- TaNb3C2 (#31), neutral vacant C site (next to 4 Nb and 2 Ta), 24-atom simulation cell, with respect to the elemental phases: DFT (LDA) (remark: doubtful: it includes the strain energy of another functional's geometry) defect formation energy 3.46 eV
- LN-type ZnSnO3, Re atom occupying a Zn lattice site, 1 of 8 replaced: hybrid DFT (HSE06) (remark: doubtful: it includes the strain energy of another functional's geometry) substitution energy 3.85 eV
- CaCoC2O6 (R-3), P substituting for O, 1 in 24: hybrid DFT (HSE06) theoretical maximum gap around the Fermi energy 2.035 eV, theoretical gap between the highest occupied and lowest unoccupied levels 2.035 eV, net spin magnetisation per cell 11 μ_B, maximum atom-resolved spin moment 2.730 μ_B
- GaAlBi2(11-20) surface (#160), 9.0-Å-thick slab: HISS ionization potential (IP) 4.69 eV
- chalcopyrite AgGaSe2 (I-42d), Mo substituting for Ga, 1 in 10: hybrid DFT (HSE06) theoretical gap between the highest occupied and lowest unoccupied levels 0.609 eV, net spin magnetisation per cell 1 μ_B, maximum atom-resolved spin moment 0.816 μ_B
- Ti4WC4N (#166), neutral vacant C site (next to 3 Ti and 3 W), 40-atom supercell: SG4 density of electronic states g(E) within roughly 0.4 eV on either side of the Fermi level 0.309 states/eV per atom
- Sc2GaAl2N5 (R-3m), Sn substituting for Ga, 1 in 4: DFT (r2SCAN) substitution energy 2.27 eV
- YAsTe (#62), Sb atom occupying a Te lattice site, 1 of 8 replaced: r²SCAN+D3(BJ) (remark: doubtful) substitution energy 1.61 eV
- MoIr5 (C2/m), (010) surface, 3.8 Å film: r²SCAN+D3(BJ)-ATM theoretical bandgap 0.00 eV
- In4GaNAs4(1 0 0) surface (#82), 4.5-Å-thick slab: DFT (r2SCAN) average nearest-neighbour interatomic distance 2.459 Å, vertical distance between the film's topmost and bottommost nuclei 3.700 Å, minimum nearest-neighbour distance 2.213 Å
- Na4AgI5 (#166): PET-OMat-S (machine-learned potential) cell volume per atom 33.6 Å3/atom
- Sr6Rh2Ag(11-20) surface (#162), 14.7-Å-thick slab: SevenNet-0 (machine-learned potential) surface energy per unit area 0.35 J/m^2
- Pt3SSe3Te2 (#8): PET-OMAD-S (machine-learned potential) incompressibility 59 GPa
- ScIn2AlN4 (#38), Ti atom occupying a Sc lattice site, 1 of 4 replaced: DFT (r2SCAN) substitution energy 0.82 eV
- CsIBr2 (R-3m), (10-10) surface, 7.4 Å film: hybrid DFT (HSE06) electron affinity (EA) 3.68 eV
- Fe11Co (P-6m2), Ga substituting for Fe (site 1 of 6), 2.27% Ga: DFT (r2SCAN) density of electronic states g(E) within roughly 0.4 eV on either side of the Fermi level 1.015 states/eV per atom, spin polarization near the Fermi level -68.40 %, net spin magnetisation per cell 115.4 μ_B, maximum atom-resolved spin moment 2.614 μ_B
- Rb2CdSbH (#11), In atom occupying a Cd lattice site, 1 of 6 replaced: r²SCAN+D3(BJ) net spin magnetisation per cell 1 μ_B, maximum atom-resolved spin moment 0.058 μ_B
- kermesite (Sb2OS2) (#2): SevenNet-0+D3(BJ) (machine-learned potential) (remark: doubtful) cell volume per atom 21.3 Å3/atom [experiment: volume 22.01 Å³/atom (diffraction)]
- ZnCoTe2O6 (P21/c): rev-vdW-DF2 (remark: doubtful: it includes the strain energy of another functional's geometry) formation energy from the elements -1.14 eV/atom
- In2B2PAs3 (#115): MS2 theoretical bandgap 0.26 eV
- Mg3Y3RhCuZn (P3), Zr substituting for Y, 1 in 9: DFT (r2SCAN) lattice constant a 7.566 Å, c 3.854 Å, average nearest-neighbor distance at the 11-coordinate dopant site 3.101 Å, change in cell volume per atom -1.425 %
- Hf3Te (#82): hybrid DFT (HSE06) cell volume per atom 22.1 Å3/atom
- ilmenite-type CaSnO3, Gd atom occupying a Ca lattice site, 25% Gd doping: r²SCAN0 (remark: doubtful) net spin magnetisation per cell 7 μ_B, maximum atom-resolved spin moment 6.950 μ_B
- Ni2GaSi (#123): PBEsol+DMFT maximum PM-phase persistent d-shell moment 0.000 μ_B, maximum instantaneous local moment of a d shell 0.947 μ_B